crystal	symmetry	theory	volume [Å^3/atom]	measured
cubic Mg2Sb	Fm-3m	PBEsol	27	-
cubic LiCu2Ge	Fm-3m	r2SCAN	12	volume = 12.78 Å³/atom (diffraction)